Within r²SCAN, half-Heusler YNiSb is found to have a calculated electronic band gap of 0.40 eV. Within PET-MAD-S 1.6 (machine-learned potential), CaInSeS in R3m, No. 160 is found to have an atomic volume of 24.7 Å³ per atom. Within HSE, In4NPAs2 in P3m1, No. 156 (ε_biax = +3% in the (10-10) plane) is found to have an atomic volume of 25.1 Å³ per atom. KCdSbCl6 in P312, No. 149 (ε_biax = -3% in the (0001) plane) was studied in LDA, where its mean clamped-ion dielectric constant equals 3.321, its n_avg (long-wavelength limit, mean over directions) equals 1.822 and its refractive index difference ne − no equals -0.197. Within GGA-PBEsol, ScCu4Zn in F-43m, No. 216 (remark: without LO-TO splitting) is found to have a highest Γ-point phonon frequency of 348 1/cm. Zr6Cr3Ir2Pt in Cmmm was studied in HSE, where its calculated electronic band gap equals 0.00 eV. Ba2P in Fm-3m, No. 225 was studied in PET-OMAD-S (machine-learned potential), where its bulk modulus K equals 35 GPa. Within GGA-PBEsol, In2GaAlAs4 in Cm, No. 8 is found to have a frequency of the lowest Γ-point optical mode (negative values denote imaginary frequencies) of 45.82 1/cm. Within vdW-DF-cx, Sr2Ag6AlGa3 in P-6m2, No. 187 is found to have an E_f of -0.27 eV/atom. Within GGA-PBEsol, Ba2CN2O in R-3m, No. 166 (remark: without LO-TO splitting) is found to have a highest Γ-point phonon frequency of 2106 1/cm. beta-tin in I41/amd, No. 141 ([110] axis strained by +3%, remaining dimensions unchanged) was studied in GGA-PBEsol, where its electron-phonon coupling parameter equals 0.865 and its electron mean free path (EMFP) at room temperature equals 7.835 nm. As measured, unstrained Sn (I41/amd) has an electron–phonon coupling constant of 0.72 (inversion of superconducting tunnelling spectra). PbCdBr2I2 in C2/m, No. 12 (under +2.25% shear between [010] and [001]) was studied in PET-OMat-S+D3(BJ) (machine-learned potential) (remark: without LO-TO splitting), where its highest Γ-point phonon frequency equals 134 1/cm. Within r²SCAN, TiV3Ru4 in Im-3m, No. 229 is found to have a density of 9.145 g/cc, a ⟨dNN⟩ of 2.613 angstrom, a lattice constant a of 6.034 angstrom, a mean V–neighbor distance (8 nearest neighbors) of 2.613 angstrom and a mean Ti–neighbor distance (8 nearest neighbors) of 2.613 angstrom. Within LDA, AuBiIn in F-43m is found to have a frequency of the lowest Γ-point optical mode (negative values denote imaginary frequencies) of 92.26 1/cm. NaIrS2 in R-3m, No. 166 was studied in r²SCAN, where its E_f equals -0.86 eV/atom. Within GGA-PBEsol, FeGaGe in F-43m, No. 216 (remark: without LO-TO splitting) is found to have a highest Γ-point phonon frequency of 224 1/cm.